When Pt₄Pd₃In (I4/mmm) is calculated with SevenNet-0 (machine-learned potential), the formation energy from the elements is -0.2 eV/atom.

We ran vdW-DF-cx on ordered Hf₀.₅Zr₀.₅GeAs (P4mm) (remark: doubtful) and found that its DOS within ~0.2 eV of E_F is 0.366 states/eV per atom.

When Y₂VAsO₈ (I4̄m2) is calculated with PBEsol, the formation energy from the elements is -2.8 eV/atom.

We ran PBEsol on Mo₂Ru₃ (I4/mmm) (cell parameters taken from V₂Ru₃) and found that its bulk resistivity × MFP, c direction is 14.39 10⁻¹⁶ Ω m².

When HfAuGa (F4̄3m) (biaxially strained by +3% in the (001) plane) is calculated with PBEsol0, the calculated direct gap E_g,dir is 1.681 eV.

We ran HSE06 on Ruddlesden-Popper Ba2SnO4 (I4/mmm) (+0.5% uniaxial strain along [001]) and found that its cell volume per atom is 16 A^3/atom. Measurements on unstrained Ba2SnO4 (I4/mmm) find a volume of 16.17 Å³/atom (diffraction).

When Ti₂Pb (P6₃/mmc) is calculated with HSE06, the B_0 is 119 GPa.

When Nb₃In (P4/mmm) is calculated with MS-B86bl (remark: doubtful), the DOS within ~0.2 eV of E_F is 0.629 states/eV per atom and the average Fermi velocity is 3.028 10⁵ m/s.

We ran r2SCAN+rVV10 on CaMnSe₂O₈ (C2/m) and found that its formation energy from the elements is -1.5 eV/atom.

When CrAs₂ (C2/m) is calculated with HSEsol, the cell volume per atom is 14 A^3/atom.

We ran r2SCAN on BaCaOTe (P63mc) and found that its m_e* is 0.38 m₀.

We ran PBEsol on hexagonal diamond Si (P63/mmc) (+1.5% biaxial strain in the (0001) plane) (remark: without LO-TO splitting) and found that its maximum zone-center phonon frequency (no LO-TO splitting) is 495 cm⁻¹. As measured, unstrained Si (4-layer polytype, P63/mmc) has a highest zone-centre phonon of 516 cm⁻¹ (powder, Raman at room temperature).

When PdPtGe (P4/nmm) (on the lattice of PdNiGe) is calculated with r2SCAN, the DOS within ~0.2 eV of E_F is 0.131 states/eV per atom, the direction-averaged ω_p is 3.696 eV, the free-carrier plasma energy in the ab plane is 3.947 eV, the c-axis Drude plasma frequency is 3.134 eV, the (ρλ)_avg over directions is 26.50 10⁻¹⁶ Ω m² and the in-plane ρλ product is 21.87 10⁻¹⁶ Ω m².

We ran PBEsol on Mg₂Zr₃O₈ (C2/m) and found that its calculated direct gap E_g,dir is 4.024 eV.

We ran MACE-MPA-0 (machine-learned potential) on MoNi₅ (Cmmm) and found that its cell volume per atom is 12 A^3/atom.

When CdS (R3m) (+2.25% equibiaxial strain in (0001), other strain components zero) is calculated with LDA, the strain energy is 11.22 meV per atom and the ⟨σ_∥⟩ (tension positive) is 3.171 GPa.

We ran r2SCAN on Ba₂AgAuAs₂ (P6̄m2) and found that its lattice constant a is 4.598 angstrom, its cell parameter along the c axis is 9.072 angstrom, its crystallographic density D_x is 7.290 g/cm3 and its average nearest-neighbor distance is 2.933 angstrom.

We ran HSE06 on tetragonal perovskite SrRuO₃ (I4/mcm) (biaxially strained by +0.5% in the (110) plane) and found that its DOS within ~0.2 eV of E_F is 0.134 states/eV per atom, its near-E_F spin polarization is -99.99 %, its maximum local spin moment is 1.265 μB, its strain energy is -1.645 meV per atom and its ⟨σ_∥⟩ (tension positive) is 1.674 GPa. Experimentally, SrRuO3 (Pnma) has an ordered moment of 1.4 μB (for Ru, at a low temperature, by neutron diffraction, on a powder).

When AgHS (Aem2) (biaxially strained by -1.5% in the (100) plane) is calculated with GW (G0W0@PBEsol), the calculated direct gap E_g,dir is 3.625 eV.

When SrCdWMoO8 (I-4) is calculated with PBEsol, the shear modulus (VRH average) is 23.54 GPa, the Young's modulus (Voigt–Reuss–Hill average) is 64.60 GPa, the elastic stiffness constant C11 is 134.0 GPa, the elastic stiffness constant C12 is 67.84 GPa and the elastic stiffness constant C13 is 60.10 GPa.

When Sr2AuBiO6 (C2/m) is calculated with HSE06, the calculated direct gap E_g,dir is 3.079 eV.

We ran r2SCAN on MgTa₂O₆ (C2/m) and found that its crystallographic density D_x is 7.202 g/cm3, its average nearest-neighbor distance is 1.880 angstrom, its lattice constant a is 9.832 angstrom, its unit-cell edge length b is 3.754 angstrom, its cell parameter along the c axis is 6.672 angstrom and its conventional unit-cell parameter β is 115.4 °.

When Ta3V3CN2 (P3m1) is calculated with r2SCAN+SOC, the calculated energy gap is 0.0 eV.

When Sb₂GaP₃ (R3) (cell parameters taken from In₂GaP₃) is calculated with PBEsol, the lowest zone-center optical phonon frequency (negative if imaginary) is -53.96 cm⁻¹.

When Nb2O5 (C2/m) (-0.8% uniaxial strain along [100]) is calculated with r2SCAN, the lowest zone-center optical phonon frequency (negative if imaginary) is 86.48 cm⁻¹, the mean clamped-ion dielectric constant is 3.994 and the directionally averaged long-wavelength refractive index is 1.998. In experiments on unstrained Nb2O5 (B, C2/c), the refractive index is 2.64 (at 632.8 nm).

We ran LAK on SnPtO₄ (P2/m) (remark: doubtful) and found that its directionally averaged hole effective mass (harmonic mean) is 1.645 m₀.

We ran r2SCAN+SOC on ordered Cd₀.₈Zn₀.₂S₀.₆Se₀.₄ (R3m) and found that its cell volume per atom is 25 A^3/atom.

We ran HISS on Zn₂HgSTe₂ (Imm2) (cell parameters taken from Cd₂HgSTe₂) and found that its calculated energy gap is 1.1 eV.

When Mn2CoGa (F-43m) (+0.8% biaxial strain in the (111) plane) is calculated with PBEsol (remark: doubtful), the DOS within ~0.2 eV of E_F is 0.303 states/eV per atom, the average Fermi velocity is 1.727 10⁵ m/s, the near-E_F spin polarization is 79.43 %, the maximum local spin moment is 2.626 μB, the strain energy is 1.947 meV per atom and the ⟨σ_∥⟩ (tension positive) is 3.370 GPa.

When HfGaAl (P6̄m2) is calculated with r2SCAN, the in-plane ρλ product is 19.17 10⁻¹⁶ Ω m² and the bulk resistivity × MFP, c direction is 7.450 10⁻¹⁶ Ω m².

We ran SCAN0 on CaAuO₂ (C2/m) (cell parameters taken from SrAuO₂) and found that its calculated direct gap E_g,dir is 3.617 eV.

We ran vdW-DF2 on Co₃Ga₂Ge (Cmmm) and found that its DOS within ~0.2 eV of E_F is 0.556 states/eV per atom, its near-E_F spin polarization is 31.55 % and its maximum local spin moment is 0.585 μB.